vdW-DF3-opt1 predicts that AlPdTi in P63/mmc has a volume of 15.1 Å³ per atom. r2SCAN meta-GGA gives V2Al3Fe6Si in Cmmm a formation energy of -0.27 eV per atom. HSE06 hybrid DFT predicts that NiIrScMg in F-43m has a density of states within about 0.2 eV of the Fermi level of 0.279 states/eV per atom, a mean Fermi velocity of 5.213 10⁵ m/s, a shear modulus (Hill average) of 47.41 GPa, a Young's modulus (Hill average) of 127.4 GPa, an elastic constant C11 of 165.7 GPa and an elastic constant C12 of 121.3 GPa. GGA-PBEsol gives Ti2Ta2CN3 in Pm (with the lattice vectors of Ta2W2CN3) a magnetic moment of 0.10 μB per atom. evGW0@r2SCAN predicts that AlGa2P2Sb in I-4m2 has a calculated band gap of 1.48 eV. DD-RSH-CAM gives Sc2InAlN4 in P2/m (+2.4% uniaxial strain along [100]) a calculated band gap of 2.80 eV. r2SCAN meta-GGA predicts that Ti3Cu4Ga2 in P-62m has a density of states within about 0.2 eV of the Fermi level of 0.610 states/eV per atom. r2SCAN+SOC gives Ti2N in Pmmn (with the lattice vectors of Mo2N) a density of states within about 0.2 eV of the Fermi level of 0.869 states/eV per atom. PET-OMat-S+D3(BJ) (machine-learned potential) predicts that CdCaSrI6 in P312 has a bulk modulus of 14 GPa. SevenNet-l3i5 (machine-learned potential) predicts that PtZr6Sb2 in P-62m has a volume of 22.3 Å³ per atom. PET-MAD-S 1.6 (machine-learned potential) gives Al4Ti2Ta in I4/mmm a volume of 16.1 Å³ per atom. GGA-PBEsol predicts that Pb3SSe2 in P-3m1 has a shear modulus (Hill average) of 31.09 GPa, a Young's modulus (Hill average) of 78.67 GPa, an elastic constant C11 of 95.40 GPa, an elastic constant C12 of 28.58 GPa and an elastic constant C13 of 43.64 GPa. r2SCAN meta-GGA gives L12 Rh3Ta (+1.2% uniaxial deformation along [001]) (remark: without LO-TO splitting) a highest zone-center phonon of 227 cm⁻¹. GGA-PBEsol gives B3PAsSb in Imm2 a bulk modulus of 135 GPa. HSE06 hybrid DFT gives SnCu2Ag in P4mm a calculated band gap of 0.00 eV. GGA-PBEsol gives Ta2Cr2C3 in C2/m (biaxially strained by +3% in the (010) plane) (remark: without LO-TO splitting) a highest zone-center phonon of 708 cm⁻¹. HSE06 hybrid DFT gives CGe2Si5 in Pmm2 a formation energy of 0.25 eV per atom. r2SCAN meta-GGA predicts that tetragonal ZnP2 (-2.25% uniaxial deformation along [001]) has a calculated smallest direct gap of 1.537 eV. Measurements on unstrained ZnP2 (P41212) find a smallest direct gap of 2.46 eV (optical spectra). SevenNet-l3i5+D3(BJ) (machine-learned potential) predicts that Ca2SrBaGe2 in Pmn21 has a shear modulus (Hill average) of 15.67 GPa, a Young's modulus (Hill average) of 41.17 GPa, a Poisson's ratio (Hill average) of 0.313, a longitudinal speed of sound in a polycrystal of 3.791 km/s, a transverse speed of sound in a polycrystal of 1.976 km/s and an elastic Debye temperature of 209.4 K. PET-OMat-S (machine-learned potential) predicts that Zn2CdHgS4 in P-42m has a transverse speed of sound in a polycrystal of 2.173 km/s and an elastic Debye temperature of 254.1 K. vdW-DF3-opt1 predicts that RhYTe in F-43m has a lowest optical phonon at the zone centre (negative if imaginary) of 146.5 cm⁻¹. HSE06 hybrid DFT gives AlGaInN3 in Cm (biaxially strained by +1.6% in the (010) plane) a calculated band gap of 2.18 eV. HSE06 hybrid DFT gives Sr3GeO in Imma (with the lattice vectors of Ba3GeO) a calculated band gap of 0.47 eV. GGA-PBEsol predicts that In6P3SbAs2 in C2/m (remark: doubtful: the cell and its end members may not have kept one structure) has an energy of mixing from In2PSb and In2PAs in the C2/m structure of 6.909 meV/atom. r2SCAN meta-GGA gives Au2Te2S in C2/m a lowest optical phonon at the zone centre (negative if imaginary) of 11.71 cm⁻¹. GGA-PBEsol gives Al3CoLa3Si2 in P-62m a phonon-limited resistivity at 300 K of 56.4 μΩ cm. PET-OMat-S (machine-learned potential) predicts that CdAgNaS2 in P3m1 has a shear modulus (Hill average) of 13.35 GPa, a Young's modulus (Hill average) of 35.25 GPa, an elastic constant C11 of 75.45 GPa, an elastic constant C12 of 39.85 GPa, an elastic constant C13 of 13.01 GPa and an elastic constant C33 of 39.55 GPa. r2SCAN meta-GGA predicts that B1 ZnO has a lattice constant a of 4.268 Å, a density of 6.955 g/cm³, a mean distance to the nearest neighbour of 2.134 Å, a shortest distance from O to its first shell of neighbours of 2.134 Å and a longest distance from O to its first shell of neighbours of 2.134 Å. In experiments on it, a = 4.275 Å (rocksalt, high-pressure phase, X-ray diffraction) and the density is 6.91 g/cm³ (rock salt). HSE06 hybrid DFT gives Ag2GaBSe2S2 in C2 a hole mass (harmonic mean over directions) of 0.742 m_e, a highest zone-centre vibration of the computed cell of 648.2 cm⁻¹ and an energy of mixing from Ag2GaBS4 and Ag2GaBSe4 in the I-4 structure of 2.856 meV/atom. HSE06 hybrid DFT predicts that GaCu2Rh in P4/mmm (remark: doubtful: it includes the strain energy of another functional's geometry) has a formation energy of -0.42 eV per atom. r2SCAN meta-GGA gives Sn4SiGe5 in R3m (at 1 GPa) a lattice constant a of 4.224 Å, a lattice constant c of 52.11 Å, a density of 5.359 g/cm³, a mean distance to the nearest neighbour of 2.526 Å, a shortest distance from Ge to its first shell of neighbours of 2.391 Å and a longest distance from Ge to its first shell of neighbours of 2.607 Å. GGA-PBEsol predicts that Ga3PSb2 in I-4m2 (at 1.5 GPa) (remark: without LO-TO splitting) has a highest zone-center phonon of 324 cm⁻¹.